| compound | space group | case | method | result | lab value |
|---|---|---|---|---|---|
| 3R-ScCuO$_2$ | - | - | DFT-LDA | G$_{VRH}$ 47.26 GPa; polycrystalline Young's modulus (Hill) 129.2 GPa; stiffness matrix element C11 231.7 GPa; stiffness matrix element C12 79.61 GPa; stiffness matrix element C13 121.7 GPa | - |
| NaCl-type MgSe | - | - | GGA-PBEsol | G$_{VRH}$ 44.38 GPa; polycrystalline Young's modulus (Hill) 108.5 GPa; stiffness matrix element C11 127.3 GPa; stiffness matrix element C12 33.97 GPa; stiffness matrix element C44 42.92 GPa | - |
| α-Li$_2$O | - | - | GGA-PBEsol | G$_{VRH}$ 71.21 GPa; polycrystalline Young's modulus (Hill) 166.3 GPa; stiffness matrix element C11 209.5 GPa; stiffness matrix element C12 20.36 GPa; stiffness matrix element C44 58.83 GPa; ν (Hill average) 0.168 | Young's modulus = 140 GPa (ceramic), C11 = 202 GPa (300 K, inelastic neutron scattering), C12 = 21.5 GPa (300 K, inelastic neutron scattering), C44 = 59 GPa (300 K, inelastic neutron scattering) |
| cubic MgCd$_3$Ag$_4$ | Im$\bar{3}$m, No. 229 | - | PET-OMAD-S (machine-learned potential) | G$_{VRH}$ 19.05 GPa; polycrystalline Young's modulus (Hill) 53.16 GPa; highest zone-center phonon frequency of the computed cell 220.9 cm^-1; mixing enthalpy with respect to Pm$\bar{3}$m MgAg and Pm$\bar{3}$m CdAg -5.577 meV per atom; ν (Hill average) 0.395 | - |
| trigonal ScInN$_2$ | P3m1, No. 156 | - | GGA-PBEsol | G$_{VRH}$ 46.79 GPa; polycrystalline Young's modulus (Hill) 126.2 GPa; stiffness matrix element C11 224.6 GPa; stiffness matrix element C12 124.3 GPa; stiffness matrix element C13 106.9 GPa | - |
| rhombohedral Al$_2$SbP | R$\bar{3}$m, No. 166 | - | PET-OMAD-S (machine-learned potential) | G$_{VRH}$ 34.90 GPa; polycrystalline Young's modulus (Hill) 91.36 GPa; stiffness matrix element C11 129.2 GPa; stiffness matrix element C12 54.62 GPa; stiffness matrix element C13 57.64 GPa; stiffness matrix element C33 119.9 GPa | - |
| galena (PbS) | Fm-3m | started as Pmmn | DFT-LDA | G$_{VRH}$ 35.57 GPa; polycrystalline Young's modulus (Hill) 90.73 GPa; E − E$_{rocksalt}$ -1.08 meV per atom; ν (Hill average) 0.275; polycrystalline longitudinal sound velocity 3.804 km s⁻¹; speed of sound (shear waves, polycrystal) 2.119 km s⁻¹ | shear modulus = 32.6 GPa (galena, 293 K), Young's modulus = 84 GPa (cubic, polycrystal, 293 K, isotropic average from single-crystal data), Poisson's ratio = 0.28 (rock salt, ultrasonic sound velocity), longitudinal speed of sound = 3.77 km/s (galena, mean value for mineral), transverse speed of sound = 1900 m/s (300 K, ultrasonic pulse-echo) |
| cubic CdHg$_3$S$_4$ | P$\bar{4}$3m, No. 215 | - | GGA-PBEsol | G$_{VRH}$ 16.19 GPa; polycrystalline Young's modulus (Hill) 44.61 GPa; highest zone-center phonon frequency of the computed cell 278.2 cm^-1; mixing enthalpy with respect to F$\bar{4}$3m HgS and F$\bar{4}$3m CdS 2.742 meV per atom; ν (Hill average) 0.378; polycrystalline longitudinal sound velocity 3.455 km s⁻¹ | - |
| cubic BaHg | Pm$\bar{3}$m, No. 221 | - | PET-OMAD-S (machine-learned potential) | G$_{VRH}$ 14.06 GPa; polycrystalline Young's modulus (Hill) 35.88 GPa; stiffness matrix element C11 41.98 GPa; stiffness matrix element C12 18.98 GPa; stiffness matrix element C44 16.09 GPa; ν (Hill average) 0.276 | - |
| rock-salt CaTe | - | - | GGA-PBEsol | G$_{VRH}$ 25.35 GPa; polycrystalline Young's modulus (Hill) 62.93 GPa; stiffness matrix element C11 93.94 GPa; stiffness matrix element C12 13.85 GPa; stiffness matrix element C44 18.50 GPa | - |
| RuIrCuAl | P4mm | - | PET-OMat-S (machine-learned potential) | G$_{VRH}$ 78.59 GPa; polycrystalline Young's modulus (Hill) 207.9 GPa; stiffness matrix element C11 294.2 GPa; stiffness matrix element C12 144.0 GPa; stiffness matrix element C13 182.4 GPa; stiffness matrix element C33 194.0 GPa | - |
| cubic Rb$_2$S | - | at 2 GPa | GGA-PBEsol | G$_{VRH}$ 8.08 GPa; polycrystalline Young's modulus (Hill) 21.97 GPa; stiffness matrix element C11 39.38 GPa; stiffness matrix element C12 19.51 GPa; stiffness matrix element C44 7.03 GPa | - |
| tetragonal TiNbRu$_2$ | P4/mmm, No. 123 | - | MACE-MPA-0 (machine-learned potential) | G$_{VRH}$ 72.50 GPa; polycrystalline Young's modulus (Hill) 196.1 GPa; stiffness matrix element C11 363.5 GPa; stiffness matrix element C12 119.2 GPa; stiffness matrix element C13 175.2 GPa; stiffness matrix element C33 326.3 GPa | - |
| orthorhombic HfPdSi | Pnma, No. 62 | - | GGA-PBEsol | G$_{VRH}$ 102.0 GPa; polycrystalline Young's modulus (Hill) 258.8 GPa; ν (Hill average) 0.268; polycrystalline longitudinal sound velocity 5.408 km s⁻¹; speed of sound (shear waves, polycrystal) 3.044 km s⁻¹; Debye temperature from elastic constants 402.4 K | - |
| Mo2AsN | P-6m2 | - | PET-OMAD-S (machine-learned potential) | G$_{VRH}$ 122.0 GPa; polycrystalline Young's modulus (Hill) 315.6 GPa; stiffness matrix element C11 380.4 GPa; stiffness matrix element C12 157.5 GPa; stiffness matrix element C13 177.3 GPa; stiffness matrix element C33 535.4 GPa | - |
| bromargyrite (AgBr) | - | at 2 GPa | GGA-PBEsol | G$_{VRH}$ 11.29 GPa; polycrystalline Young's modulus (Hill) 31.96 GPa; stiffness matrix element C11 97.78 GPa; stiffness matrix element C12 45.31 GPa; stiffness matrix element C44 5.90 GPa | AgBr (Fm-3m) at ambient pressure: Young's modulus = 24.7 GPa, C11 = 56 GPa (single crystal, 298 K); AgBr (rock salt, Fm-3m) at ambient pressure: C44 = 7.28 GPa (single crystal); AgBr (rock-salt, Fm-3m) at ambient pressure: C12 = 33 GPa (single crystal, 300 K); AgBr (rocksalt, Fm-3m) at ambient pressure: shear modulus = 9 GPa |
| cubic RbF | Fm$\bar{3}$m, No. 225 | on the lattice of CsF | GGA-PBE | G$_{VRH}$ 6.74 GPa; polycrystalline Young's modulus (Hill) 16.04 GPa; stiffness matrix element C11 12.89 GPa; stiffness matrix element C12 6.47 GPa; stiffness matrix element C44 11.02 GPa | unstrained RbF (Fm-3m): shear modulus = 12.7 GPa (single crystal, Voigt-Reuss-Hill average of single-crystal constants); unstrained RbF (NaCl structure, Fm-3m): Young's modulus = 33.35 GPa (polycrystal, 298 K, Voigt-Reuss-Hill average of single-crystal constants, from single-crystal elastic constants), C12 = 12.55 GPa (single crystal, adiabatic, extrapolated to 0 K); unstrained RbF (NaCl type, Fm-3m): C11 = 55.09 GPa (single crystal, 300 K); unstrained RbF (rock salt, Fm-3m): C44 = 9.1 GPa (single crystal) |
| defect chalcopyrite HgAl$_2$S$_4$ | - | - | GGA-PBEsol | G$_{VRH}$ 22.49 GPa; polycrystalline Young's modulus (Hill) 57.00 GPa; stiffness matrix element C11 58.92 GPa; stiffness matrix element C12 27.44 GPa; stiffness matrix element C13 34.02 GPa | - |
| Heusler HfPd$_2$Al | - | - | PET-OMAD-S (machine-learned potential) | G$_{VRH}$ 24.06 GPa; polycrystalline Young's modulus (Hill) 68.70 GPa; stiffness matrix element C11 186.0 GPa; stiffness matrix element C12 144.2 GPa; stiffness matrix element C44 26.41 GPa; ν (Hill average) 0.428 | - |
| trigonal Cs$_2$PdC$_2$ | P$\bar{3}$m1, No. 164 | - | GGA-PBEsol | G$_{VRH}$ 13.13 GPa; polycrystalline Young's modulus (Hill) 34.78 GPa; stiffness matrix element C11 33.67 GPa; stiffness matrix element C12 17.99 GPa; stiffness matrix element C13 10.19 GPa | - |
| tetragonal KMgSb | P4/nmm, No. 129 | - | PET-OMAD-S (machine-learned potential) | G$_{VRH}$ 14.45 GPa; polycrystalline Young's modulus (Hill) 35.85 GPa; stiffness matrix element C11 50.95 GPa; stiffness matrix element C12 9.32 GPa; stiffness matrix element C13 13.26 GPa; stiffness matrix element C33 35.36 GPa | - |
| GaSb | - | - | GGA-PBEsol | G$_{VRH}$ 30.54 GPa; polycrystalline Young's modulus (Hill) 76.49 GPa; stiffness matrix element C11 80.19 GPa; stiffness matrix element C12 37.06 GPa; stiffness matrix element C44 38.57 GPa; ν (Hill average) 0.252 | shear modulus = 34.2 GPa (isotropic average of measured elastic constants), Young's modulus = 76 GPa (cubic, 298 K), C11 = 88.3 GPa (zincblende, 300 K), C12 = 40.4 GPa (cubic, 298 K), C44 = 43.2 GPa (300 K), Poisson's ratio = 0.31 (zincblende) |
| tetragonal Hf$_2$CN | P4/mmm, No. 123 | - | PET-OMAD-S (machine-learned potential) | G$_{VRH}$ 171.0 GPa; polycrystalline Young's modulus (Hill) 416.6 GPa; highest zone-center phonon frequency of the computed cell 587.8 cm^-1; mixing enthalpy with respect to Fm$\bar{3}$m HfC and Fm$\bar{3}$m HfN -77.86 meV per atom; ν (Hill average) 0.218; polycrystalline longitudinal sound velocity 5.931 km s⁻¹ | - |
| fluorite CdF$_2$ | Fm$\bar{3}$m, No. 225 | - | PET-OMAD-S (machine-learned potential) | G$_{VRH}$ 28.43 GPa; polycrystalline Young's modulus (Hill) 78.27 GPa; stiffness matrix element C11 175.2 GPa; stiffness matrix element C12 71.22 GPa; stiffness matrix element C44 18.52 GPa; ν (Hill average) 0.377 | shear modulus = 33 GPa, C11 = 184 GPa (fluorite, single crystal, 295 K), C12 = 67 GPa (cubic), C44 = 22 GPa (fluorite, single crystal, 295 K), Poisson's ratio = 0.36 (fluorite, 295 K, Hill average of single-crystal constants, ultrasonic pulse) |